First-principles data

At the r2SCAN meta-GGA level, ZnNi₉Sb₂ [I4/mmm, no. 139] (I4/mmm site ordering, fraction of unlike pairs = 56%) shows an average volume per atom of 12 Å³/atom.
At the DFT-LDA level, ordered Ge₀.₈₇₅Si₀.₁₂₅ [Cm, no. 8] (ε_[100] = +1.5%, uniaxial) shows an average volume per atom of 22 Å³/atom.
At the GGA-PBEsol level, Cu₂Cd₃LiMg₂ [C222, no. 21] shows an average volume per atom of 17 Å³/atom.
According to PET-OMAD-S (machine-learned potential), SnAgSb [P3m1, no. 156] ((0001) in-plane biaxial strain of -0.5%) has an average volume per atom of 24 Å³/atom.
At the PET-OMat-S (machine-learned potential) level, In4B2P5Sb [P3m1] shows an average volume per atom of 22 Å³/atom.
According to r2SCAN meta-GGA, Ni₂Co₂Hf₃Si₅ [Pmm2, no. 25] (at p = 8 GPa) has an average volume per atom of 15 Å³/atom.
At the MACE-MPA-0 (machine-learned potential) level, LiNbRhAl [F-43m] shows an average volume per atom of 14 Å³/atom.
According to r2SCAN meta-GGA, Ti₃Sr₂O₈ [C2/m, no. 12] has an average volume per atom of 13 Å³/atom.
According to MACE-MPA-0 (machine-learned potential), indium(II) selenide (InSe) [P4₁2₁2, no. 92] has an average volume per atom of 38 Å³/atom.
According to GGA-PBEsol, Ba₂OHI [C2/m, no. 12] (remark: doubtful: it relaxed to a cell whose proportions differ from the given one's by over 8%) has an average volume per atom of 28 Å³/atom.
According to HSE06+D3, NaCl-type magnesium telluride has an average volume per atom of 26 Å³/atom. Measurements on MgTe (P63mc) find a volume of 33.00 Å³/atom (diffraction).
According to r2SCAN meta-GGA, CdAlZn₆Ca₈ [Cmmm, no. 65] has an average volume per atom of 25 Å³/atom.